DFT results

1. WMoGe2Si2 (space group P4mm), +1% uniaxial strain along [110]: PW91 D(E) averaged from about 0.2 eV below to about 0.2 eV above EF 0.154 states/eV per atom
2. AgCu4NiSn2 (space group Pm), +0.8% biaxial strain in the (010) plane: DFT (r2SCAN) a 4.870 Å, b-axis lattice constant 4.319 Å, unit-cell parameter c 5.585 Å, density 9.307 g/cm³, ⟨dNN⟩ 2.630 Å, min. Sn–1NN distance 2.646 Å
3. Cs₂Ni₂Cl₃I₃ (space group Cm), spins alternating (001) planes: DFT (r2SCAN) largest single-site spin moment (m_max) 1.499 μ_B
4. zinc-blende CdS (space group F-43m): DFT (PBEsol) a 5.827 Å, density 4.850 g/cm³, ⟨dNN⟩ 2.523 Å; vs observed: a = 5.833 Å (zincblende), density = 4.82 g/cm³ (cubic)
5. MnCo (space group P6̄m2): DFT (PBEsol) ⟨vF⟩ 3.189 10⁵ m/s
6. NbNiSi4 (space group F222): DFT (PBE) D(E) averaged from about 0.2 eV below to about 0.2 eV above EF 0.704 states/eV per atom
7. Ga2Al3P2As3 (space group R3m): DFT (PBE) average volume per atom 22 Å³/atom
8. Hf₂ZrGeSe₈ (space group R3m): MACE-MPA-0 (machine-learned potential) (remark: without LO-TO splitting) highest optical phonon frequency at Γ 215 cm⁻¹
9. Li8VO6 (space group R-3), +2.25% biaxial strain in the (0001) plane: DFT (PBEsol) average volume per atom 8 Å³/atom
10. SiGe₃ (space group P4̄m2): DFT (PBEsol) average volume per atom 22 Å³/atom
11. Cs₂PbSnBr₅Cl (space group Amm2): PBE+D3 harmonic mean of the directional hole effective masses 0.097 m0
12. TiSnS₄ (space group Imma), +3.6% shear strain between [010] and [001]: DFT (PBEsol) ⟨dNN⟩ 2.454 Å, min. Sn–1NN distance 2.541 Å, maximum distance from Sn to its first-shell neighbors 2.627 Å
13. NbWS₂Se₂ (space group P3m1): PBE+D3(BJ) average volume per atom 19 Å³/atom
14. CdZn₃SSe₃ (space group R3m), -2% uniaxial strain along [1-100]: revTPSS theoretical band gap Eg 1.3 eV
15. MgZnSc₄O₈ (space group F4̄3m): MACE-MPA-0 (machine-learned potential) average volume per atom 12 Å³/atom
16. Ba₂In₂O₅ (space group Ima2): PW91 theoretical band gap Eg 1.0 eV; vs observed: optical gap = 2.94 eV (at an unstated temperature, by diffuse reflectance spectroscopy, on a polycrystal)